First-principles data

r²SCAN gives TlCsF$_3$ (Pm$\bar{3}$m, no. 221) a calculated band gap of 0.00 eV.
PBE0 predicts that Al$_2$GaScN$_4$ (P3m1, no. 156) has a calculated band gap of 4.82 eV.
LDA predicts that MoWSe$_2$Te$_2$ (P3m1, no. 156) has a calculated band gap of 0.39 eV.
HSEsol predicts that Bi$_2$Ba$_3$O$_6$ (I4/mmm, no. 139) has a calculated band gap of 0.95 eV.
PBE+D2 predicts that CuAgN (P$\bar{6}$m2, no. 187) has a calculated band gap of 0.00 eV.
r²SCAN predicts that V$_2$HgP$_4$O$_{14}$ (P$\bar{1}$, no. 2) (-3% biaxial strain parallel to (010), zero out-of-plane strain) has a calculated band gap of 0.24 eV.
LDA predicts that CuRh$_3$WTa (R3m, no. 160) has a calculated band gap of 0.00 eV.
HSE06@PBE predicts that InBr (Cmcm, no. 63) (uniaxially strained by -1% along [100]) has a calculated band gap of 1.52 eV. Experimentally, InBr (Cmcm) has a band gap of 2.13 eV (an indirect exciton gap, at 2 K, by wavelength-modulated absorption, on a single crystal).
r²SCAN gives a 2D form of Sc$_4$COCl$_4$ (under an in-plane biaxial strain of +3%) a calculated band gap of 0.00 eV.
r²SCAN predicts that NiPt$_3$Hf$_4$Ge$_4$ (R3m, no. 160) has a calculated band gap of 0.89 eV.
HSE06@PBE predicts that ordered Ge$_{0.5}$Si$_{0.5}$O$_2$ (P$\bar{4}$2$_1$m, no. 113) (+2.4% biaxial strain parallel to (001), zero out-of-plane strain) has a calculated band gap of 4.43 eV.
PBE gives FeNaN (P6$_3$mc, no. 186) (biaxially strained by +0.5% in the (10$\bar{1}$0) plane) a calculated band gap of 0.28 eV.